## Ga3AsSb2(1 0 0) surface (I-4m2), 4.2-Å-thick slab
PET-OMAD-S (machine-learned potential) results
γ_surf: 0.48 J/m2

## GeMg2Se3(11-20) surface (P-3m1), 3.9-Å-thick slab
GGA-PBE results
ionization potential: 5.65 eV

## In3GaScAlN6 (Cm)
GGA-PBEsol results
mean interatomic distance between aluminum and its 4 nearest neighbouring atoms: 1.947 Å
mean interatomic distance between scandium and its 4 nearest neighbouring atoms: 2.113 Å

## Mg2SSe (I-4m2), N at the S position, 1 out of 8
revPBE results
remark: doubtful: it includes the strain energy of another functional's geometry
ΔE_sub: 3.71 eV

## scandium tantalate(1 0 0) surface (Cmmm), 6.7-Å-thick slab
r²SCAN results
γ_surf: 1.60 J/m2

## Mg3Zn5O8 (Amm2), neutral O monovacancy (site 5 of 5), 32-site supercell
DFT-LDA results
mean radial shift ⟨Δr⟩ of the defect's first neighbours (negative if inward): -0.157 Å
maximum host-atom displacement: 0.264 Å

## CuPt-ordered InGaP2 (R3m), (11-20) surface, 4.0 Å film
GGA-PBEsol results
ionization potential: 5.51 eV

## M'-type yttrium tantalate
GGA-PBE results
remark: doubtful: it includes the strain energy of another functional's geometry
enthalpy of formation: -3.25 eV atom⁻¹
experiment: formation enthalpy -2067 kJ/mol, or -3.571 eV/atom (M' monoclinic, powder, 298 K, oxide melt solution calorimetry with literature oxide enthalpies)

## HfTiGe2Te8 (Cm)
GLLB-SC results
theoretical energy band gap: 0.43 eV

## Mg2Cd2Se3Te (P3m1), neutral Mg monovacancy (next to 4 Se), 32-site supercell
DFT-LDA results
remark: doubtful: the moment doesn't fit the electron count, so bands are partly filled on this k-mesh
M_tot per cell: 1.554 Bohr magnetons
largest on-site spin moment: 0.157 Bohr magnetons

## Si3C2Ge(1 0 0) surface (Imm2), 9.6-Å-thick slab
GGA-PBEsol results
CBM depth below vacuum: 4.75 eV

## GeSiN2S (Cm)
HSE06+D3(BJ) results
theoretical energy band gap: 4.22 eV

## Ta2NbP3, (10-10)-cut slab, film thickness ca. 10 Å, Miller–Bravais indices {11-20} in the hexagonal parent, Mo substitution at the outermost Ta positions
r2SCAN+rVV10 results
DOS within ~0.2 eV of E_F: 0.548 states/eV per atom

## NiCuIn2 (P4/mmm)
GGA-PBE results
DOS within ~0.4 eV of E_F: 0.319 states/eV per atom

## MnP-type chromium phosphide
DFT-LDA results
remark: doubtful: it includes the strain energy of another functional's geometry
enthalpy of formation: -0.64 eV atom⁻¹
experiment: formation enthalpy -106.7 kJ/mol (298 K, relative to red phosphorus)

## Sn7Si (P-43m)
GFN1-xTB (tight binding) results
ΔE_mix vs. Fd-3m Si and Fd-3m Sn: 36.31 meV atom⁻¹

## Sc4InN5 (C2/m), O at the N position (next to 6 Sc), 1 out of 15
GGA-PBEsol results
cell length a: 10.53 Å
lattice parameter b: 3.189 Å
lattice parameter c: 7.790 Å
mean distance between the dopant and its 6 nearest neighbours: 2.286 Å
volume change per atom: -0.244 %

## Sb, (0001) film, about 15 Å thick
GGA-PBE results
WF: 3.96 eV

## SnGe6Si (P3m1), neutral Sn monovacancy, 32-atom cell, chemical potentials of the pure elements
PET-MAD-S 1.6 (machine-learned potential) results
E_f: 2.29 eV

## IrPd2NiGe2(0 0 1) surface (P-4m2), 6.4-Å-thick slab
GGA-PBE results
γ_surf: 1.17 J/m2

## alpha-VSO5, neutral interstitial H atom, 28-site supercell
HSE results
theoretical E_LUMO − E_HOMO: 2.663 eV
M_tot per cell: 5 Bohr magnetons
largest on-site spin moment: 1.853 Bohr magnetons

## cubic zirconium oxysulfide(0 0 1) surface, 8.5-Å-thick slab
DFT-LDA results
remark: doubtful: it includes the strain energy of another functional's geometry
γ_surf: 1.66 J/m2

## CsKSnCl6 (F-43m), (110) surface, 11.2 Å film
HSE06@PBE results
theoretical direct gap E_g,dir: 3.954 eV

## Ni2Pt2GeSi3 (Pm)
PET-OMat-S (machine-learned potential) results
cell volume per atom: 14.2 Å³ per atom